DFT (PBE) run on cubic BAs [F-43m], -0.5% biaxial strain in the (001) plane finished: static dielectric constant κ = 9.9
DFT (PBE) run on TiZrN2 [P4/mmm] finished: lowest optical phonon frequency at Γ (imaginary shown as negative) = 216.6 cm^-1
PBE0@PBE run on Cd5MgS2Se4 [P3m1] finished: calculated VBM–CBM gap = 2.41 eV
DFT (PBEsol) run on AgMgN [P63/mmc] finished: calculated VBM–CBM gap = 0.00 eV
DFT (PBEsol) run on diamond-cubic Ge [Fd-3m] (remark: without LO-TO splitting) finished: ω_max(Γ) = 286 cm^-1 [observed: highest zone-centre phonon 300 cm⁻¹ (at room temperature, by Raman spectroscopy, on intrinsic Ge)]
DFT (PBE) run on In2GaN2Sb [P3m1] finished: formation energy from the elements = 0.09 eV per atom
PBE+D3(BJ) run on B4N3P [R-3m], under +4.5% shear between [1-100] and [11-20] finished: electron band mass = 0.65 m_e
rVV10 run on Ge2Sc2Te5 [P-3m1] (remark: without LO-TO splitting) finished: ω_max(Γ) = 227 cm^-1
GW (G0W0@PBE) run on GaAl3P2As2 [Pm], +1.6% uniaxial strain parallel to [001] finished: calculated minimum direct band gap = 2.038 eV
LAK run on L10 MnGa [P4/mmm], +1.5% biaxial strain in the (001) plane, other dimensions held finished: net magnetization = 1.59 μB per atom
revTPSS run on BaVSe3 [P63/mmc], spins ferromagnetic finished: net magnetization = 0.19 μB per atom
PET-OMat-S (machine-learned potential) run on LaEuP2O8 [I-4m2], (110) biaxial strain, ε = -1% finished: energy relative to the unstrained structure = 1.291 meV per atom, avg. in-plane stress (+ = tension) = -1.508 GPa
PBE+D3(BJ) run on Al4Se3S [P3m1] finished: ρ_calc = 3.297 g/cm3, average nearest-neighbor distance ⟨dNN⟩ = 2.418 Å, a-axis length = 3.684 Å, unit-cell edge length c = 32.30 Å, Al-site bond length averaged over the 4 nearest neighbours = 2.454 Å
DFT (PBE) run on Ni4GeSi3 [R3] finished: lowest optical phonon frequency at Γ (imaginary shown as negative) = 99.78 cm^-1
DFT (PBEsol) run on Cd2AsCl [P3m1], P = 6 GPa finished: volumetric strain = -16.89 %
r2SCAN meta-GGA run on AlSb [R-3m], P = 4 GPa finished: volume per atom = 21.3 Å³ per atom [observed: AlSb (F-43m) at ambient pressure: volume 28.86 Å³/atom (diffraction)]